Computed values

When CeCoGe2 in Cmcm is calculated with r2SCAN, the calculated Eg is 0.00 eV. As measured, CeCoGe2 (Cmcm) has a band gap of 0 eV (a metal, no gap).
When NaTaN2 in R-3m, No. 166 is calculated with DD-r²SCANH with spin-orbit coupling, the calculated Eg is 2.32 eV.
We ran HSE06 on KSbSe2 in C2/c and found that its calculated Eg is 1.78 eV.
When Tl2HgGeSe4 in I-42m, No. 121 is calculated with HSE06, the calculated Eg is 1.17 eV. When Tl2HgGeSe4 (I-42m) is measured, the band gap is 1.28 eV (tetragonal I-42m, 300 K, optical absorption).
When cesium lead bromide (CsPbBr3) in Cmcm, No. 63 is calculated with r²SCAN+rVV10, the calculated Eg is 3.04 eV.
When KSbS2 in R-3m, No. 166 is calculated with HSE06, the calculated Eg is 1.55 eV. As measured, KSbS2 (C2/c) has a band gap of 1.67 eV (polycrystal, 300 K, database entry flagged as not calculated).
When NaSbSe2 in C2/c (start: r²SCAN) is calculated with GW (G0W0 from r²SCAN), the calculated Eg is 1.17 eV. Experimentally, NaSbSe2 (Fm-3m) has a band gap of 1.3 eV (298 K, approximate).
We ran r2SCAN on lithium scandate (LiScO2) in I41/amd, No. 141 and found that its calculated Eg is 4.52 eV.
When KZnAs in P63/mmc, No. 194 is calculated with G0W0 with spin-orbit coupling, the calculated Eg is 1.39 eV.
We ran HSE06 on KTlSe2 in R-3m, No. 166 and found that its calculated Eg is 0.87 eV.
We ran HSE06 on half-Heusler YPdSb and found that its calculated Eg is 0.44 eV.
When NaCuTe in P4/nmm, No. 129 is calculated with HSE06, the calculated Eg is 1.70 eV.
We ran HSE06 on CuBe2GaTe4 in I-42m and found that its calculated Eg is 1.62 eV.
We ran G0W0 with spin-orbit coupling on RbLaSe2 in R-3m, No. 166 and found that its calculated Eg is 3.50 eV.
When InTe in Fm-3m is calculated with r²SCAN+rVV10, the calculated Eg is 0.00 eV. Measurements on InTe (I4/mcm) find a band gap of 0.22 eV (polycrystal, optical absorption).
We ran HSE06 on lithium hexafluorogermanate (Li2GeF6) in P42/mnm, No. 136 and found that its calculated Eg is 8.86 eV.
We ran HSE06 on Ca2BiBr in R-3m, No. 166 and found that its calculated Eg is 1.08 eV.
We ran HSE06 on trirutile lithium hexafluorotitanate and found that its calculated Eg is 6.79 eV.
We ran HSE06 on double perovskite LiLa2NbO6 and found that its calculated Eg is 5.09 eV.
We ran r²SCAN+rVV10 on TlLaTe2 in R-3m, No. 166 and found that its calculated Eg is 1.22 eV.
When K3BiF6 in Fm-3m, No. 225 is calculated with HSE06, the calculated Eg is 5.84 eV.
We ran an optimally tuned hybrid with spin-orbit coupling on K2CuTaSe4 in Fddd, No. 70 and found that its calculated Eg is 3.55 eV.
When wulfenite (lead molybdate) in I41/a, No. 88 is calculated with HSE06, the calculated Eg is 3.74 eV.
When LaCeSi2 in Pmc21, No. 26 is calculated with r2SCAN, the calculated Eg is 0.00 eV.